DFT results

* BaAc₂MgO₅ (No. 140): r2SCAN computed band gap 4.32 eV
* K₂CuTeCl₂ (No. 129): rev-vdW-DF2 computed band gap 0.00 eV
* La3Pt2 (Pm-3m): r2SCAN+rVV10 computed band gap 0.00 eV
* GaAlWO6 (P42nm): HSE06 computed band gap 2.90 eV
* Ba₂ZnTeO₆ (No. 225): HSE06 computed band gap 2.71 eV; vs experiment: Ba2ZnTeO6 (12-layer polytype, R-3m): band gap = 3.52 eV (powder, UV-visible absorption)
* TlCuI2 (I-4m2): HSE06+D3 computed band gap 2.30 eV
* TbNi₂B₅C (No. 44): r2SCAN (remark: 4f levels left out) computed band gap 0.00 eV
* Ag₂GeTe₃ (No. 44): r2SCAN+rVV10 computed band gap 0.00 eV; vs experiment: Ag2GeTe3 (phase not stated): band gap = 0.25 eV (thermal gap, transport)
* VFeAs₂ (No. 31): r2SCAN computed band gap 0.00 eV
* MgBe2N2 (R-3m): HSE06+D3 computed band gap 3.47 eV
* Tl₈Sm₇InSe₁₆ (No. 12): HSE06 (remark: 4f levels left out) computed band gap 0.66 eV
* MgMo₃S₄ (No. 2): HSE06 computed band gap 1.86 eV
* LuNiBC (No. 129): r2SCAN computed band gap 0.00 eV; vs experiment: band gap = 0 eV (a metal, no gap)
* YBi₃(AsO₄)₄ (No. 115): DD-r2SCANH with spin-orbit coupling computed band gap 5.05 eV
* calcium diiodide (No. 164): DD-r2SCANH with spin-orbit coupling computed band gap 5.42 eV; vs experiment: band gap = 6.0 eV
* Rb₂B₉C₂N₇ (No. 38): r2SCAN computed band gap 1.55 eV